Simulation summary

compound & space group & functional & calculated band gap [eV] & experimental value \\
\hline
Mg$_{3}$NSb & Pm$\bar{3}$m, No. 221 & DFT (PBEsol) & 0.77 & Mg3NSb (Pm-3m): smallest direct gap 1.3 eV (film, 295 K, optical absorption onset) \\